KY2CuS4 (Cmcm): theory against experiment

Volume: calculated: r2SCAN+D3(BJ)-ATM 22.41 Å³/atom; PET-MAD-S 1.6 (machine-learned potential) 22.83 Å³/atom; r2SCAN+rVV10 22.4 Å³/atom; r2SCAN 22.74 Å³/atom; PBEsol 21.94 Å³/atom; PBE 23.03 Å³/atom; HSE06 22.86 Å³/atom; PET-OMAD-S+D3(BJ) (machine-learned potential) 21.01 Å³/atom; PET-OMAD-S (machine-learned potential) 21.96 Å³/atom | lab: 22.50 Å³/atom (diffraction)